Calculated properties

Sb₄SeTe₅ (P1̄), neutral Se self-interstitial (Seᵢ), 30 atoms per supercell, pure elements as reference by PBEsol (remark: doubtful) -> formation energy E_f 1.35 eV
rhombohedral Bi2Se3 (R-3m), sheet, 2 layers by PBE+D3(BJ) -> E_vac − E_VBM 5.60 eV
2H-NbS2 (P63/mmc), sheet, 2 layers by PBE+D2 -> work function φ 6.09 eV
tetragonal barium peroxide(001) surface, 16.9 Å thin film by LAK -> theoretical band gap Eg 2.90 eV
CaZn₂As₂ (calcium zinc arsenide) (P3̄m1), (101̄1) surface, 12.9 Å thin film by PBE -> theoretical band gap Eg 0.75 eV
FeCo2Se4 (C2/m), (001) surface, 16.1 Å film by PBE -> work function φ 4.91 eV
rutile molybdenum dioxide (P4₂/mnm) by LDA -> magnetic moment per atom 0.50 μB per atom
Li2PtSb (F-43m), (110) surface, 9.0 Å film by PBEsol -> D(E) averaged from about 0.2 eV below to about 0.2 eV above EF 0.308 states/eV per atom
RuNiAl₂ intermetallic (P4/mmm), (110) surface, 4.2 Å thin film by PBEsol -> surface energy σ 2.32 J/m²
NbW₂S₆ (niobium tungsten sulfide) (Cm), two-dimensional crystal, thickness of 2 layers by r²SCAN+rVV10 -> D(E) averaged from about 0.2 eV below to about 0.2 eV above EF 0.346 states/eV per atom
SnGe (tin germanide) (P3̄m1) by LDA -> D(E) averaged from about 0.4 eV below to about 0.4 eV above EF 0.091 states/eV per atom
CuAl2-type iron digermanide(101) surface, 5.6 Å thin film by PBEsol (remark: not the ground state) -> D(E) averaged from about 0.2 eV below to about 0.2 eV above EF 0.711 states/eV per atom, spin polarization ratio near the Fermi energy -33.16 %, largest local magnetic moment (spin contribution) 1.498 μB
HfZrN₂ (hafnium zirconium nitride) (P6̄m2), vanadium dopant on a Zr site, 1 in every 9 substituted by r2SCAN -> D(E) averaged from about 0.4 eV below to about 0.4 eV above EF 0.274 states/eV per atom
Si₃C (P3m1), P dopant on a C site (P_C), doped with 25% phosphorus by PBEsol -> D(E) averaged from about 0.4 eV below to about 0.4 eV above EF 0.182 states/eV per atom
Pt (Fm-3m), (001) surface, 9.8 Å film by EAM (force field) -> surface energy σ 1.65 J/m²; vs experiment: Pt (Fm-3m): mean surface energy = 2.28 J/m² (at the melting point)
RuNbO₄ (ruthenium niobium oxide) (Cmmm), F dopant on an O site (F_O) (next to 2 Nb and 1 Ru), 1 in every 16 substituted by PBEsol -> substitutional energy -0.35 eV
Fe₂MoNi₂ intermetallic (C2/m) by PET-OMat-S (machine-learned potential) -> G_Hill 66.95 GPa, Hill-averaged Young's modulus 179.7 GPa, max. Γ phonon freq. (computed cell) 277.2 cm-1, formation energy referenced to the C2/m phases of Fe₃Ni₂ and Mo₃Ni₂ 66.85 meV per atom, isotropic Poisson ratio (VRH) 0.342, polycrystalline longitudinal elastic wave velocity vl 5.578 km/s
t-zirconium dioxide, N dopant on an O site (N_O), 1 in every 16 substituted by HSE06@PBE -> theoretical maximum gap around the Fermi energy 2.975 eV, theoretical energy of the lowest unoccupied state relative to the highest occupied state 1.696 eV, net spin magnetisation per cell 1 μB, largest local magnetic moment (spin contribution) 0.231 μB; vs experiment: undoped ZrO2 (tetragonal, P42/nmc): band gap = 5.8 eV
ZrNbCN(112̄0) surface (R3m), 4.8 Å thin film by rev-vdW-DF2 (remark: doubtful: it includes the strain energy of another functional's geometry) -> surface energy σ 3.18 J/m²
Ti₂HfCN₂(001) surface (Immm), 13.9 Å thin film by PET-OMat-S (machine-learned potential) -> surface energy σ 2.48 J/m²
nickel metaphosphate (NiP₂O₆) (P3̄1m), (112̄0) surface, 6.7 Å thin film by r2SCAN (remark: not the ground state) -> magnetic moment per atom 0.22 μB per atom
GaVC2 (P63mc), (11-20) surface, 4.9 Å film by WC -> CBM depth below vacuum 3.95 eV
NiAs-type magnesium telluride(101̄0) surface, 18.1 Å thin film by PBE+D4 -> E_vac − E_VBM 5.61 eV
ZB gallium(III) arsenide by HSE06@PBE -> theoretical band gap Eg 0.77 eV; vs experiment: band gap = 1.43 eV (zincblende)
BiSb3Te6 (Pm) by PBE+D3(BJ) -> mean bond length at the Bi site for 6-fold coordination 3.138 Å, mean bond length at the Sb site for 6-fold coordination 3.080 Å
Al2PAs (Pmn21) by PET-OMAD-S (machine-learned potential) -> ΔEf -0.50 eV/atom
Ti₄SSe₇ (Pm), P dopant on a Se site (P_Se) (site 7 of 7), 1 in every 28 substituted by GFN1-xTB (tight binding) -> D(E) averaged from about 0.4 eV below to about 0.4 eV above EF 0.843 states/eV per atom
Cd₅ZnS₅Se (P2), Cl dopant on a S site (Cl_S) (site 2 of 3), 1 in every 10 substituted by PBE+D3(BJ) (remark: doubtful: it includes the strain energy of another functional's geometry) -> substitutional energy 0.66 eV
cadmium thioaluminate (CdAl₂S₄) (I4₁/amd), Si dopant on an Al site (Si_Al), 1 in every 8 substituted by PBEsol+D3(BJ) -> theoretical maximum gap around the Fermi energy 1.412 eV, theoretical energy of the lowest unoccupied state relative to the highest occupied state 0.000 eV; vs experiment: undoped CdAl2S4 (I-4): band gap = 3.82 eV (single crystal, 295 K, transmittance and reflectance)
Al₂BAs₃ (P3m1), Ge dopant on a B site (Ge_B) (site 2 of 2), 1 in every 6 substituted by PBE (remark: doubtful) -> net spin magnetisation per cell 0.346 μB, largest local magnetic moment (spin contribution) 0.040 μB
InAlS₃ (indium aluminum sulfide) (R3c), (112̄0) surface, 9.4 Å thin film by PBE (remark: doubtful: it includes the strain energy of another functional's geometry) -> surface energy σ 0.34 J/m²
Zn₂SeTe (P3m1) by PBE+D3(BJ) -> me* 0.08 m_0